Simulation summary

| Crystal | Symmetry | System | Method | Result | experiment |
|---|---|---|---|---|---|
| Ge2Mn4O18Ti3 | C2/m | - | r2SCAN+U | density 4.78 g/cm^3; energy relative to the most stable decomposition products 27 meV/atom | - |
| B4 zinc oxide | - | - | HSE06 | calculated smallest direct gap 2.51 eV; density 5.66 g/cm^3; energy relative to the most stable decomposition products -961 meV/atom | band gap = 3.37 eV (powder, 10 K, photoluminescence), density = 5606 kg/m³ (hexagonal, 293 K) |
| tellurium dioxide | C2/c | - | HSE06+D3 | average volume per atom 15 Å3/atom | TeO2 (P41212): volume = 14.66 Å³/atom (diffraction) |
| AsBa2Cs2KO12W2 | P-1 | - | r2SCAN0 | average volume per atom 21 Å3/atom | - |
| AsGeTe3 | P2_1/m | - | r2SCAN+rVV10 | modulus of elasticity in shear 16 GPa; E-modulus 41 GPa | - |
| AsScSe3 | Pnma | - | HSE06 | calculated smallest direct gap 1.62 eV | - |
| Al6ScTi | Fm-3m | spin-orbit: if heavy | isotropic Eliashberg theory in r2SCAN | isotropic Eliashberg Tc (r2SCAN, SOC-corrected where applicable) 0.0 K | - |
| GaMnS4Sc | Pnma | - | HSE06 | calculated smallest direct gap 2.26 eV | - |